Calculated properties

PBEsol run on Cl6KLiMn in P312 finished: cell volume per atom = 26 Å³ per atom
MACE-MPA-0+D3(BJ) (machine-learned potential) run on ferruccite (sodium tetrafluoroborate), -1.2% [001] uniaxial strain finished: cell volume per atom = 12 Å³ per atom [experiment: unstrained NaBF4 (Cmcm): volume = 12.11 Å³/atom (diffraction)]
r2SCAN run on Cd4PbTe5 in R3m finished: cell volume per atom = 37 Å³ per atom
r2SCAN run on CoIr4Zn in P4/mmm finished: cell volume per atom = 14 Å³ per atom
r2SCAN run on La6N2Sn3 in I4/mmm finished: cell volume per atom = 30 Å³ per atom
PBEsol run on Ti3Co5Al2 in P4/mmm, -1.2% biaxial strain in the (001) plane finished: cell volume per atom = 12 Å³ per atom
SevenNet-0 (machine-learned potential) run on La5Zn3 in P63/mcm finished: cell volume per atom = 30 Å³ per atom
HSE06 run on AgBaFeNaO8V2 in P3m1, -1% equibiaxial strain in (0001) finished: cell volume per atom = 13 Å³ per atom
PBEsol run on Cu2Y2Zn in P4/mbm finished: cell volume per atom = 19 Å³ per atom
HSE06 run on niobium monosulfide (NbS) in P-6m2 finished: cell volume per atom = 15 Å³ per atom [experiment: volume = 15.55 Å³/atom (diffraction)]
PET-OMat-S+D3(BJ) (machine-learned potential) run on CCuNO in P21/m, +0.75% equibiaxial strain in (001) finished: cell volume per atom = 13 Å³ per atom
PET-OMAD-S (machine-learned potential) run on C6HfTa6V2 in Immm, -1.2% equibiaxial strain in (010) finished: cell volume per atom = 12 Å³ per atom
r2SCAN run on PbS2Sn in Pmmm finished: cell volume per atom = 26 Å³ per atom
TM run on Ba2FeO6Pb in Fm-3m (remark: not the ground state) finished: cell volume per atom = 14 Å³ per atom
GFN1-xTB (tight binding) run on Al3As4B in Cm finished: cell volume per atom = 19 Å³ per atom
PET-OMat-S (machine-learned potential) run on Co3Pd5 in P4/mmm, +1.5% biaxial strain in the (001) plane finished: cell volume per atom = 14 Å³ per atom
SOGGA run on TaVNi6 in Pmm2 finished: cell volume per atom = 11 Å³ per atom
r2SCAN+SOC run on C2W in R-3m finished: cell volume per atom = 9 Å³ per atom
r2SCAN run on CoPu2 in P-62m, +2.4% equibiaxial strain in (0001) (remark: doubtful: it relaxed to a cell whose proportions differ from the given one's by over 8%) finished: cell volume per atom = 22 Å³ per atom
MACE-MPA-0 (machine-learned potential) run on CrPd5Te in P4/mmm, pressure: 8 GPa finished: cell volume per atom = 16 Å³ per atom
r2SCAN run on Ni3Sr2 in P-3m1 finished: cell volume per atom = 25 Å³ per atom
CHGNet 0.3.0 (machine-learned potential) run on GeRh8 in I4/mmm, +3% equibiaxial strain in (110) finished: cell volume per atom = 14 Å³ per atom
PET-OMat-S (machine-learned potential) run on CoTi2S4 in C2/m, at 4 GPa finished: cell volume per atom = 15 Å³ per atom
rev-vdW-DF2 run on Al2Ca2Se5 in P-3m1 finished: cell volume per atom = 26 Å³ per atom